HfZrO4 (Pmmn), 2 + 2 superlattice by PET-OMAD-S (machine-learned potential) → V/N 11.0 Å^3/atom
Rb2TaNbO6 (R3m) by HSE06 → calculated lowest direct band-gap energy E_dir 3.446 eV
CaPtSn (P4/nmm) by v2-sregTM → density of states within about 0.2 eV of the Fermi energy 0.586 states/eV per atom
TiTe3 (P2_1/m), at 2 GPa by r2SCAN+D3(BJ) → a-axis lattice constant 5.809 Å, b-axis lattice constant 3.685 Å, c-axis length 9.739 Å, mass density 6.935 g/cm3, avg. NN distance r_NN 2.801 Å, shortest Ti–neighbor distance in the first coordination shell 2.796 Å
CsNa2SbSeS3 (Cm) by GW (G0W0@r2SCAN) → calculated VBM–CBM gap 4.14 eV
K2TeO4 (I4/mmm) by PBEsol → V/N 15.0 Å^3/atom [expt.: K2TeO4 (Pnma): volume = 18.52 Å³/atom (diffraction)]
CdZn3O4 (R3m) by PET-MAD-S 1.6 (machine-learned potential) → arithmetic mean of the Voigt and Reuss shear moduli 30.80 GPa, modulus of elasticity (Hill average) 85.77 GPa, single-crystal elastic constant C11 184.0 GPa, single-crystal elastic constant C12 103.7 GPa, single-crystal elastic constant C13 97.19 GPa, single-crystal elastic constant C33 237.7 GPa
CdMgZnSSe2 (Cc), -1.5% uniaxial deformation along [010] by PBEsol → ε(0) 9.0
15R-SiC, +0.8% (11-20) biaxial strain by PBEsol → strain energy 2.244 meV atom⁻¹, direction-averaged in-plane stress σ_ip (positive for tension) 4.304 GPa
Fr6Te2SeS (P3) by PBEsol → direction-averaged optical dielectric constant 4.578, n_∞ (orientational average) 2.140
MoGa3 (Pm-3m) by MN15-L → density of states within about 0.2 eV of the Fermi energy 0.977 states/eV per atom, average v_F 3.282 10⁵ m/s, largest on-site spin moment 0.012 μ_B
Sr2ScBiO6 (R-3) by HSE06 → calculated VBM–CBM gap 3.95 eV
AgCuAl2O4 (P-6m2) by MACE-MPA-0 (machine-learned potential) → formation energy from the elements -2.15 eV atom⁻¹
NiFe2ZnN (P4/mmm) by r2SCAN+SOC → density of states within about 0.2 eV of the Fermi energy 0.475 states/eV per atom, largest on-site spin moment 2.568 μ_B, largest single-atom μ_orb (magnitude) 0.035 μ_B
FrCu3S2 (P-3m1) by r2SCAN+SOC → m_h* (harmonic average over directions) 0.743 m0
Sr3ZnAl3Si2 (P-62m) by r²SCAN → V/N 23.2 Å^3/atom